First-principles data

Ag2Al2STeSe2 (space group C2), +1% biaxial strain in the (001) plane, other dimensions held | hybrid DFT (HSE06) | calculated band gap 2.25 eV
Ag1 Au1 Sn8 (space group C222) | BEEF-vdW | density of states within about 0.2 eV of the Fermi level 0.489 states/eV per atom
ordered In0.5Al0.5Sn (space group P4/mmm) | DFT-PBEsol | lowest optical phonon at the zone centre (negative if imaginary) 44.48 cm⁻¹
Au1 Ga1 O2 (space group R-3m) | r2SCAN-L | volume 12.3 Å³ per atom
Al4 As1 N1 P2 (space group Pmm2), [001] axis strained uniaxially by +0.5% | DFT (LDA) | energy relative to the unstrained cell 0.087 meV/atom | uniaxial stress, positive in tension 0.372 GPa
ReMo2S3Se2Te (space group Cm) | vdW-DF3-opt1 | volume 19.5 Å³ per atom
Ni1 Ti1 Zr2 (space group P4mm) | HSEsol | calculated band gap 0.00 eV
ordered BeZn0.5Hg0.5S2 (space group P-42m) | DFT-PBEsol | calculated band gap 1.88 eV
Li2 Si1 Zn1 (space group F-43m) | mTASK | hole mass (harmonic mean over directions) 0.126 m_e
Co1 Ni1 W2 (space group Pmm2) | SevenNet-l3i5 (machine-learned potential) | lowest optical phonon at the zone centre (negative if imaginary) -48.30 cm⁻¹
h-BN, at 2 gigapascals | PBEsol on HSE06 bands with spin–orbit coupling | electron mobility at 300 K (mean over directions) 38.80 cm²/(V s) | electron mobility at 300 K (in the basal plane) 55.50 cm²/(V s) | hole mobility at 300 K (mean over directions) 89.71 cm²/(V s) | hole mobility at 300 K (in the basal plane) 119.1 cm²/(V s) | hole mobility at 300 K (along c) 30.92 cm²/(V s); vs experiment: BN (hexagonal (h-BN), P63/mmc) at ambient pressure: hole mobility 20 cm²/(V s); BN (hexagonal, P63/mmc) at ambient pressure: electron mobility 50 cm²/(V s)
Bi1 Li1 Te2 (space group R-3m) | DFT (LDA) | formation energy -0.52 eV per atom
As2 Au1 Ge1 (space group C2/m) | MACE-MPA-0 (machine-learned potential) (remark: without LO-TO splitting) | highest zone-center phonon 216 cm⁻¹
ordered Ta0.5Nb0.5Co2Al3 (space group I4/mmm) | DFT (LDA) | calculated band gap 0.00 eV
Ba1 In2 Se3 Te1 (space group C2) | hybrid DFT (HSE06) | density 5.157 g/cm³ | mean distance to the nearest neighbour 2.753 Å | lattice constant a 6.849 Å | lattice constant b 11.72 Å | lattice constant c 6.654 Å | β of the conventional cell 118.1 °
B1 Cu2 Ni1 Sc1 (space group P4/mmm) | HSEsol | density of states within about 0.2 eV of the Fermi level 0.325 states/eV per atom
Bi4 S3 Sb2 (space group P-3m1) | optB88-vdW | volume 29.9 Å³ per atom
ordered CdS0.25Se0.5Te0.25 (space group Pmm2) | DFT (r2SCAN) | lowest optical phonon at the zone centre (negative if imaginary) 32.59 cm⁻¹
O1 Pb1 (space group Imm2), +0.8% equibiaxial strain in (001) | hybrid DFT (HSE06) | calculated smallest direct gap 2.450 eV; vs experiment: unstrained O1 Pb1 (P4/nmm): smallest direct gap 2.84 eV (300 K, optical absorption)
Ca1 Ir2 Nb2 (space group I4/mmm) | hybrid DFT (HSE06) | lowest optical phonon at the zone centre (negative if imaginary) 123.8 cm⁻¹
ordered PbS0.8Te0.2 (space group R-3m), +2% equibiaxial strain in (11-20) | hybrid DFT (HSE06) | calculated band gap 0.80 eV
Li2Tl2SSe3 (space group C2) | HSEsol | electron effective mass 0.22 electron masses
ordered Cs0.5Rb0.5MgSb (space group P4mm) | DFT-PBEsol | formation energy -0.59 eV per atom
LaIrGeN (space group P4/nmm) | DFT (LDA) | volume 16.8 Å³ per atom
Br2 Cl4 S1 Tl2 (space group I4/mmm) | DFT (LDA) | electron effective mass 0.37 electron masses
ordered In0.2Al0.8As0.6Sb0.4 (space group Imm2) | DFT (r2SCAN) | formation energy -0.41 eV per atom
In4AlPAs4 (space group Imm2) | optPBE-vdW | formation energy -0.28 eV per atom
KCoTe2 (space group R3m), on the lattice of KCoSe2 | PET-OMat-S (machine-learned potential) (remark: without LO-TO splitting) | highest zone-center phonon 268 cm⁻¹
C1 N1 (space group Pnnm), +0.5% equibiaxial strain in (010) | DFT-PBEsol | energy relative to the unstrained cell 0.894 meV/atom | mean in-plane stress, positive in tension 5.003 GPa
ordered Mg0.8Zn0.2O (space group R-3m), at 12 gigapascals | rigid-ion Morse (force field) | volume 8.9 Å³ per atom
Cd2SeTe (space group R3m) | hybrid DFT (HSE06) | calculated band gap 1.04 eV
As3 Cu1 Pb2 (space group Cc), +3% equibiaxial strain in (010) | SG4 | density of states within about 0.4 eV of the Fermi level 0.300 states/eV per atom